First-principles data

When CdMg2S3 [C2/m, monoclinic] is calculated with r2SCAN meta-GGA, the calculated bandgap is 2.20 eV.
When SrGe3SiO9 [P3, trigonal] is calculated with HSE06 hybrid DFT, the calculated bandgap is 5.33 eV.
We ran HSE06 hybrid DFT on Al4Zn7Cd3Se15 [P1, triclinic] and found that its calculated bandgap is 2.55 eV.
When Ni4ThLa3 [P3m1, trigonal] is calculated with r2SCAN meta-GGA, the calculated bandgap is 0.00 eV.
When Mg2BaP2 [Pnma, orthorhombic] is calculated with HSE06 hybrid DFT, the calculated bandgap is 1.88 eV.
We ran DD-RSH-CAM with spin-orbit coupling on Sn4PbBa3O12 [R3m, rhombohedral] and found that its calculated bandgap is 3.77 eV.
When Ir2Mo2N [P63/mmc, hexagonal] is calculated with r2SCAN meta-GGA, the calculated bandgap is 0.00 eV.
When RbSbOF4 [P21/m] is calculated with HSE06 hybrid DFT, the calculated bandgap is 5.68 eV.
We ran r2SCAN meta-GGA on Ca4SiTe2 [Cc, monoclinic] and found that its calculated bandgap is 1.09 eV.
When (CH4)2(S6) [P-3] is calculated with r²SCAN+rVV10, the calculated bandgap is 2.39 eV.
When AgSrAs [P63/mmc, hexagonal] is calculated with HSE06 hybrid DFT, the calculated bandgap is 0.36 eV.
When AlHg2AgTe4 [I-42m, tetragonal] is calculated with HSE06 hybrid DFT, the calculated bandgap is 0.91 eV.
We ran HSE06 hybrid DFT on Na5Nd4CuB6O18 [Cm, monoclinic] (remark: 4f levels left out) and found that its calculated bandgap is 4.50 eV.
When TaV4S8 [Cm] is calculated with HSE06 hybrid DFT, the calculated bandgap is 0.95 eV.
We ran HSE06 hybrid DFT on Y3KS5 [Cmcm, orthorhombic] and found that its calculated bandgap is 1.83 eV.
When TaTlF6 [Ia-3, cubic] is calculated with HSE06 hybrid DFT, the calculated bandgap is 6.19 eV.
We ran r²SCAN+U on Rb2LiCeF6 [Fm-3m] and found that its calculated bandgap is 2.40 eV.
We ran G0W0 with spin-orbit coupling on WCsS3 [Immm, orthorhombic] and found that its calculated bandgap is 3.06 eV.
We ran HSE06 hybrid DFT on BaSi6ON8 [Imm2, orthorhombic] and found that its calculated bandgap is 5.62 eV.
We ran r2SCAN meta-GGA on Au11Cu2K3 [P21/m, monoclinic] and found that its calculated bandgap is 0.00 eV.
Experiment gives CsHf0.5W1.5O6 (alloy, Fd-3m) a band gap of 3.5 eV (diffuse reflectance). We ran r2SCAN meta-GGA on W3HfCs2O12 [P4332, cubic] and found that its calculated bandgap is 3.54 eV.
We ran HSE06 hybrid DFT on CoGa5B6O18 [P-1, triclinic] and found that its calculated bandgap is 4.35 eV.
As measured, GeO2 (rutile, P42/mnm) has a band gap of 4.68 eV (10 K, optical absorption). We ran HSE06 hybrid DFT on GeO2 [I-43m] and found that its calculated bandgap is 5.83 eV.
We ran HSE06 hybrid DFT on Ca13Li2Ge18N32 [C2, monoclinic] and found that its calculated bandgap is 3.08 eV.